DFT results

Task: estimate the G0W0 from r2SCAN, with the vacuum from r2SCAN result for the Ba4Zr3O10 (0 0 1) surface [I4/mmm].
Answer: depth of the G0W0 conduction band minimum below the vacuum level at the most stable surface -0.07 eV and IP (G0W0, most stable surface) 5.15 eV

Q: What does r2SCAN give for the (001) surface of NbNi3 [Pmmn] (no spin)?
A: The surface energy is 2.35 J/m^2.

Q: What does revTPSS give for D03 Ta3W?
A: The formation energy per atom is -0.04 eV per atom.

Measurements on CsZr2(PO4)3 (R-3c) find a volume of 14.69 Å³/atom (diffraction).
Q: What does r2SCAN give for NASICON-type CsZr2(PO4)3?
A: The volume per atom is 14.9 A^3/atom.

Q: What does r2SCAN give for the ScMg2Ag (3 3 1) surface [Fm-3m]?
A: The surface energy is 1.03 J/m^2.

Task: estimate the r2SCAN result for the Zn3BeO4 (1 1 0) surface [I-42m].
Answer: surface energy 1.22 J/m^2

Q: What does r2SCAN give for Hf5MnZn4 [P4/mmm]?
A: The formation energy per atom is -0.21 eV per atom.

Q: What does r2SCAN+rVV10 give for Y2AsTe [R-3m]?
A: The total magnetic moment per atom is 0.00 Bohr magnetons per atom.

Experimentally, GeO2 (rutile, P42/mnm) has a band gap of 4.68 eV.
Q: What does HSE06 give for GeO2 [Ibam]?
A: The computed direct band gap is 5.47 eV.

Q: What does r2SCAN give for the Cs2Te3 (1 1 0) surface [Cmc21]?
A: The surface energy is 0.15 J/m^2.

Task: estimate the r2SCAN result for BaSnS3 [Pnma].
Answer: total magnetic moment per atom 0.00 Bohr magnetons per atom

Task: estimate the HSE06 result for ZnBeSi2N4 [Pc].
Answer: computed direct band gap 6.13 eV

Q: What does r2SCANh give for Ag4In3Ga(SeO4)8 [C2/m]?
A: The computed band gap is 2.59 eV.

Q: What does r2SCAN give for fergusonite HoNbO4 (remark: 4f moments left out)?
A: The total magnetic moment per atom is 0.00 Bohr magnetons per atom.

Q: What does HSE06 give for ZnMnSn2O6 [R3]?
A: The computed direct band gap is 2.19 eV, the crystallographic density Dx is 6.42 g/cc and the ΔE vs. competing phases is 37 meV atom⁻¹.

Task: estimate the HSE06, as a correction to r2SCAN+rVV10 result for the CdSiN2 (1 0 0) surface [Pna21].
Answer: ionisation potential at the HSE06 level 6.00 eV and EA (HSE06) 3.14 eV

Q: What does r2SCAN give for BaAg2Zn3 [P6/mmm]?
A: The formation energy per atom is -0.17 eV per atom.

Q: What does r2SCAN+rVV10 give for TiZn4 [R-3m]?
A: The volume per atom is 14.5 A^3/atom.

Task: estimate the r2SCAN result for Fe3Co7 [P4/mmm].
Answer: root mean square Fermi velocity 5.07 10⁵ m/s, plasma frequency along the a axis 6.91 eV, ħω_p,b 6.91 eV and Drude plasma frequency for E ∥ c 6.88 eV

Task: estimate the the study of a defect (r2SCAN, against HSE06's band edges) result for interstitial Ag in hexagonal La2O3 [P-3m1].
Answer: ΔEf of the defect at midgap under optimal growth conditions for its formation 3.31 eV and Ag_i formation energy (EF at midgap, elemental Ag reference) 3.31 eV

Q: What does r2SCAN+rVV10 give for Cu2CdSiTe2Se2 [Fmm2]?
A: The total magnetic moment per atom is 0.00 Bohr magnetons per atom.

Q: What does r2SCAN give for NaHgPO4 [Cmcm]?
A: The K0 is 77 GPa.

Task: estimate the r2SCAN+rVV10 result for MgIn2Se4 [R-3m].
Answer: total magnetic moment per atom 0.00 Bohr magnetons per atom

Task: estimate the r2SCAN result for Zr4Ti3 [P63/m].
Answer: elongation of the equilibrium crystal habit 1.09, equilibrium crystal shape (ECS) flatness 1, area fraction of the dominant facet family in the Wulff shape 29 %, Wulff-averaged surface energy 1.878 J/m^2, formation energy of a 5 nm nanoparticle 0.349 eV per atom and ECS sphericity 0.98